DFT results

- Li11AuZr4Nb4Te8O48 in P1: r2SCANh volume per atom 11.1 Å³ per atom
- Mg27Cd8SnTe36 in P-4m2: HSEsol volume per atom 33.5 Å³ per atom
- Ca3MgTe4 in R-3m: r2SCAN+rVV10 volume per atom 30.4 Å³ per atom
- HfTi2O6 in Pbcn: r2SCAN+U volume per atom 10.5 Å³ per atom
- Y3NpGe3 in R3c: DFT-r2SCAN volume per atom 25.1 Å³ per atom
- CaZnWO5 in C2/m: DFT-r2SCAN volume per atom 16.9 Å³ per atom
- BaSr3Ti2O8 in P4mm: DFT-HSE06 volume per atom 13.9 Å³ per atom
- Ti5V4C6 in C2/m: DFT-r2SCAN volume per atom 11.0 Å³ per atom
- Ba8SnO6 in Amm2: DFT-r2SCAN volume per atom 27.3 Å³ per atom
- YTi3O6 in C2/m, no spin: DFT-r2SCAN volume per atom 12.2 Å³ per atom
- FeInV2O8 in Pnnm: r2SCAN+U volume per atom 12.8 Å³ per atom
- SrZnSi in P6_3/mmc: DFT-r2SCAN volume per atom 23.8 Å³ per atom
- Sc13N15 in I4mm: DFT-r2SCAN volume per atom 12.6 Å³ per atom
- MoReIr2 in Cmcm: DFT-r2SCAN volume per atom 14.5 Å³ per atom
- CaMgS2 in R-3m: DFT-r2SCAN volume per atom 20.2 Å³ per atom
- NiTi7O16 in P-4m2: DFT-r2SCAN volume per atom 11.2 Å³ per atom
- Nd2Ti2O7 in Fd-3m: DFT-HSE06 volume per atom 12.4 Å³ per atom [expt.: Nd2Ti2O7 (P21): volume 12.25 Å³/atom (diffraction)]
- Ta12Ge2C11 in P-3m1: DFT-r2SCAN volume per atom 12.0 Å³ per atom
- In3P3Se4S8 in C2: HSE06+D3 volume per atom 24.2 Å³ per atom
- Ba2Pd3PtTl2In2 in Pm: DFT-r2SCAN volume per atom 25.3 Å³ per atom
- Ba8Co5Ge7O28 in P1: r2SCAN+U volume per atom 16.3 Å³ per atom
- HfTi2SbN2 in P6_3/mmc: DFT-PBEsol volume per atom 13.2 Å³ per atom
- Hf3Zr2Si4 in P4_12_12: DFT-r2SCAN volume per atom 18.0 Å³ per atom
- Ac5Si4 in P6/mmm: DFT-r2SCAN volume per atom 30.5 Å³ per atom